Compound  Symmetry  Theory  V/N [Å³/atom]  expt.
CuGaMg2S4  #121  r²SCANh  20.6  -
Sr2TaVO6  Fm-3m  DFT-r2SCAN  12.5  -
Cs2HfI6  #225  DFT-PBE  48.1  volume = 43.46 Å³/atom (diffraction)
Sr2NiIrO6  Fm-3m  DFT-r2SCAN  12.1  -
SbTeY  #62  DFT-r2SCAN  28.5  -
BaCuN  I4/mmm  DFT-r2SCAN  20.5  BaCuN (C2/c): volume = 20.67 Å³/atom (diffraction)
F2MnO  #15  r²SCAN+U  11.1  -
O3SSn  #148  r²SCANh  19.8  -
RhTe3  Im-3  r²SCAN+rVV10  27.4  -
Br8Mn3  #166  r²SCAN+rVV10  26.7  -
Pb2Pt3S2  #166  DFT-r2SCAN  21.9  -
CsF5OW  #1  HSE06+D3  18.1  -
Ag9Te6Tl5  #149  DFT-PBE  28.7  -
KO2  C2/c  DFT-r2SCAN  19.2  KO2 (I4/mmm): volume = 18.16 Å³/atom (diffraction)
CaBeH4  I41/a  DFT-r2SCAN  9.3  -
KNaO4S  #156  DFT-r2SCAN  13.8  volume = 13.96 Å³/atom (diffraction)